According to r²SCAN, Y2WO6 (yttrium oxytungstate) in I-42m has a volume per atom of 13.0 Å³ per atom. In experiments on Y2WO6 (P212121), the volume is 12.98 Å³/atom (diffraction). At the PBEsol level, Si: silicon with 2 Pt and 2 H added, structure 0a938a shows an energy change from the start of 0.01 eV. According to PBE, Si(110) with an overlayer of Ir has an electron barrier Φe of 0.707 eV, an ideal work of separation of 6.07 J/m^2 and a Schottky pinning parameter S of 0.092. Measurements on Ir on Si find a Schottky barrier for electrons of 0.77 eV (300 K, n-type). According to r²SCAN, Ge:Ga ([Ga] = 10^20.05 cm⁻³) grown at 700 °C (remark: an upper limit) has a log10 of the compensating charge density in cm⁻³ of 12.